Simulation summary

GFN1-xTB (tight binding) run on ScGa5N6 (Cm) finished: volume per atom = 12 Å³/atom
MACE-MPA-0 (machine-learned potential) run on ordered Sn0.5Ge1.5Pb (I-4m2, no. 119) (remark: without LO-TO splitting) finished: ω_max(Γ) = 170 cm^-1
PBE run on Pt2Si (P-62m), +3% uniaxial strain along [1-100], other dimensions held finished: electronic density of states near the Fermi level (within about 0.2 eV) = 0.203 states/eV per atom
HSEsol run on GaO8P2Sc (P-4, no. 81), +2% biaxial strain in the (001) plane, other dimensions held (remark: doubtful: it includes the strain energy of another functional's geometry) finished: elastic strain energy = 0.847 meV per atom
HSE06 run on YPbPI2 (P-6m2), at 6 GPa finished: theoretical minimum direct band gap = 0.760 eV
LDA run on O4SnZr (P-3m1, no. 164), +1.5% biaxial strain in the (0001) plane finished: elastic strain energy = 7.649 meV per atom, average in-plane stress (tensile positive) = 6.237 GPa
MACE-MPA-0 (machine-learned potential) run on BiNbO6Sr2 (Pmm2, no. 25) finished: lowest ω_opt(Γ) (< 0 if imaginary) = -69.55 cm^-1
r²SCAN+D3(BJ) run on Mo3S6Se2W (Cm, no. 8), +4.5% biaxial strain in the (100) plane finished: theoretical band gap Eg = 0.2 eV
LDA run on cubic perovskite lead hafnium oxide finished: theoretical minimum direct band gap = 2.383 eV; vs experiment: PbHfO3 (perovskite, Pbam): band gap 3.4 eV (optical measurement)
r²SCAN run on CN7Nb8 (P-3m1, no. 164) finished: electronic density of states near the Fermi level (within about 0.4 eV) = 0.254 states/eV per atom
r²SCAN run on O6Pb2SbSc (P4/mmm, no. 123) finished: unit cell dimension a = 5.731 Å, unit cell dimension c = 4.073 Å, ρ = 8.405 g/cm^3, average nearest-neighbour interatomic distance = 2.157 Å, shortest bond length from Sc to its first coordination sphere = 2.036 Å, distance from Sc to its farthest first-shell neighbor = 2.107 Å
LDA run on Cu4ErPt (F-43m, no. 216) finished: electronic density of states near the Fermi level (within about 0.2 eV) = 2.184 states/eV per atom, spin polarization near the Fermi level = -80.30 %, largest single-site spin moment (m_max) = 2.528 μ_B
PBEsol run on NaCl-type zirconium monoarsenide finished: electronic density of states near the Fermi level (within about 0.2 eV) = 0.492 states/eV per atom, average vF = 7.452 10⁵ m/s
PBEsol run on Mo3S5Te, sheet, +1% biaxial strain in its plane (remark: doubtful) finished: valence band maximum below the vacuum level = 5.3 eV
SCAN run on AlBN2 (R3m), -0.5% uniaxial strain along [0001] finished: CBM effective mass = 0.42 m0
LDA run on CaO2Sn (P4mm, no. 99) finished: CBM effective mass = 0.44 m0
WC run on Al3Cd (P-6m2, no. 187) (remark: doubtful) finished: electronic density of states near the Fermi level (within about 0.2 eV) = 0.308 states/eV per atom, average vF = 10.87 10⁵ m/s
Tersoff (force field) run on ordered Si0.5Ge0.5 (Ama2, no. 40), -0.8% uniaxial strain along [100] finished: volume per atom = 21 Å³/atom
PBEsol run on ruthenium monosilicide (P-6m2, no. 187) finished: lowest ω_opt(Γ) (< 0 if imaginary) = 271.8 cm^-1
PBE run on Mn3Ni6P5Sr (P63/mmc, no. 194) finished: enthalpy of formation = -0.6 eV per atom
PBE+D3 run on Cd5S7SeZn3 (R3m, no. 160) finished: reciprocal of the direction-averaged inverse hole effective mass = 0.340 m0
PBE run on MnFeCoGe (F-43m) finished: net magnetization = 1.0 Bohr magnetons per atom; vs experiment: saturation moment per atom 1.05 μB (polycrystal, 3 K, vibrating sample magnetometry)
PBE run on N2VW (P3m1, no. 156) finished: ρ = 11.45 g/cm^3, average nearest-neighbour interatomic distance = 2.116 Å, unit cell dimension a = 2.813 Å, unit cell dimension c = 11.12 Å, ⟨d⟩ from the V site to its 6 NNs = 2.101 Å
PBE run on GeMn3Zr2 (Ama2, no. 40) finished: unit cell dimension a = 8.232 Å, cell parameter along the b axis = 8.781 Å, unit cell dimension c = 5.000 Å